{"compound": "monoclinic HfZrSeS5", "space_group": "Pm", "method": "the RPA on formation and cohesion (on r2SCAN's orbitals)", "cohesive energy in the random-phase approximation [eV per atom]": 4.89}
{"compound": "β-TeI", "method": "r2SCAN+rVV10", "volume [Å^3/atom]": 38.7, "experiment": "volume = 37.97 Å³/atom (diffraction)"}
{"compound": "orthorhombic NbPS", "space_group": "Immm", "system": "compare: mixture", "method": "BEEF-vdW against the same mixture relaxed again", "formation energy from competing phases (BEEF-vdW) [meV/atom]": 58}
{"compound": "triclinic Hf7TiO16", "space_group": "P1", "method": "HSE06", "volume [Å^3/atom]": 11.1}
{"compound": "orthorhombic SnVO4", "space_group": "Cmmm", "method": "G₀W₀@HSE06", "smallest same-spin direct gap from G0W0 on top of HSE06 [eV]": 2.93, "energy separation between spin-up and spin-down conduction band minima from one-shot GW on HSE06 [eV]": 0.57, "G₀W₀(HSE06) fundamental gap [eV]": 2.83, "VBM exchange splitting ΔEex (G₀W₀/HSE06) [eV]": 0.81}
{"compound": "monoclinic BaPt2Sn2", "space_group": "P21/m", "method": "r²SCAN", "E_form [eV per atom]": -0.87}
{"compound": "Heusler Cu2TiIn", "space_group": "Fm-3m", "system": "(331)-oriented surface", "method": "r²SCAN", "workfunction [eV]": 4.59}
{"compound": "Pr3Rh2Ge3", "space_group": "Cmcm", "system": "no spin", "method": "r²SCAN", "volume [Å^3/atom]": 22.2}
{"compound": "BaSrInSbO6", "space_group": "F-43m", "method": "HSE06", "calculated Eg [eV]": 2.89}
{"compound": "monoclinic Mn2Al3Si2", "space_group": "Cm", "method": "r²SCAN", "mass per unit volume [g/cc]": 4.45, "energy relative to competing phases [meV/atom]": 130, "E_coh [eV per atom]": 3.94, "D(EF) [per eV per atom]": 0.28}
{"compound": "triclinic Li7W5O16", "space_group": "P1", "method": "r2SCAN+U+rVV10", "mass per unit volume [g/cc]": 7.05, "energy relative to competing phases [meV/atom]": 53}
{"compound": "orthorhombic ErNiSi", "space_group": "Pnma", "method": "r²SCAN", "remark": "4f moments left out", "total magnetic moment per atom [μB/atom]": 0.00}
{"compound": "rock-salt BN", "method": "r²SCAN", "incompressibility [GPa]": 397, "experiment": "BN (4-coordinate): bulk modulus = 369 GPa"}
{"compound": "orthorhombic Y2Ru", "space_group": "Pnma", "method": "r²SCAN", "mass per unit volume [g/cc]": 6.41, "energy relative to competing phases [meV/atom]": 46, "E_coh [eV per atom]": 5.13, "D(EF) [per eV per atom]": 0.40}
{"compound": "orthorhombic ZnSnSbP", "space_group": "I212121", "system": "(001)-oriented surface", "method": "r2SCAN+rVV10", "E_surf [J m-2]": 0.66}
{"compound": "cubic perovskite BaMoO3", "method": "r²SCAN", "shear modulus μ [GPa]": 96, "Young's modulus (Y) [GPa]": 245, "experiment": "shear modulus = 94 GPa (cubic perovskite)"}
{"compound": "chalcopyrite CuAlS2", "space_group": "I-42d", "method": "r²SCAN", "mass per unit volume [g/cc]": 3.50, "energy relative to competing phases [meV/atom]": -64, "E_coh [eV per atom]": 4.32, "experiment": "density = 3.47 g/cm³ (chalcopyrite)"}
{"compound": "orthorhombic CaNi3Zn2", "space_group": "Cmmm", "system": "double counting: fixed, bands: r2scan, kelvin: 600", "method": "r2SCAN+DMFT at 600 K with a fixed double counting, paramagnetic", "paramagnetic DMFT band gap [eV]": 0.0, "DMFT quasiparticle mass enhancement m*/mb": 1.27, "DMFT Sommerfeld coefficient per mole of formula units [mJ/(mol K²)]": 6.5, "maximum persistent local moment μ_loc (one Cartesian component, paramagnetic DMFT) [μ_B]": 0.05, "maximum DMFT instantaneous local moment √⟨m_z²⟩ [μ_B]": 0.92}
{"compound": "Cu3Mn3S8", "space_group": "R-3m", "method": "r²SCAN", "total magnetic moment per atom [μB/atom]": 0.58}
{"compound": "thortveitite-type In2Ge2O7", "space_group": "C2/m", "method": "derived from r2SCAN and from AFQMC on cohesion (with the RPA's size correction)", "volumetric cohesive energy from auxiliary-field quantum Monte Carlo [eV/Å³]": 0.3725}
{"compound": "orthorhombic CuP4Se4I", "space_group": "Cmce", "method": "AMSET (on r2SCAN's bands)", "μn in the cell [cm² V⁻¹ s⁻¹]": 11.8, "hole mobility in the cell [cm² V⁻¹ s⁻¹]": 25.9}
{"compound": "half-Heusler LiMgP", "system": "(100)-oriented surface", "method": "r²SCAN", "valence band maximum below the vacuum level [eV]": 4.19}
{"compound": "scheelite-type RbIO4", "method": "r²SCAN", "E_form [eV per atom]": -0.75}
{"compound": "hexagonal Sc2O2S", "space_group": "P63/mmc", "method": "r2SCAN+rVV10", "volume [Å^3/atom]": 13.4, "experiment": "volume = 13.43 Å³/atom (diffraction)"}
{"compound": "tetragonal KNa2Mg2H7", "space_group": "I4/mmm", "method": "r2SCAN+rVV10", "remark": "the crystal is unstable", "ΔE for H2 release [eV per molecule]": 0.79}
{"compound": "monoclinic Cu5V2O10", "space_group": "P21/c", "method": "r2SCAN+U", "E_form [eV per atom]": -1.44}
{"compound": "Y2CuGe4O12", "space_group": "P-1", "method": "r2SCAN+U+rVV10", "E_form [eV per atom]": -2.37}
{"compound": "MoFeP", "space_group": "Pnma", "method": "r²SCAN", "remark": "the magnetic order is undecided", "total magnetic moment per atom [μB/atom]": 0.00}
{"compound": "hexagonal LiBC", "space_group": "P63/mmc", "system": "ion: Li, by: vacancy, directions: 1", "method": "a search for hops corrected in HSE06 (with a learned potential, which alone relaxed some or all structures)", "Li vacancy migration barrier along the lowest-energy path (HSE06) [eV]": 0.83}
{"compound": "monoclinic ScI2Cl", "space_group": "C2/m", "method": "HSE06", "calculated Eg [eV]": 3.07}
{"compound": "ZrFe3Ge2", "space_group": "P6/mmm", "method": "r²SCAN", "maximum atomic magnetic moment μ_max [μ_B]": 2.61, "magnetic polarization J [T]": 0.00, "Fermi-level spin polarization magnitude [%]": 0.00, "E(lowest non-FM order) − E(FM) [meV per magnetic atom]": -101}
{"compound": "orthorhombic Ti2Zn2In", "space_group": "Cmmm", "method": "r²SCAN", "shear modulus μ [GPa]": 69, "Young's modulus (Y) [GPa]": 168}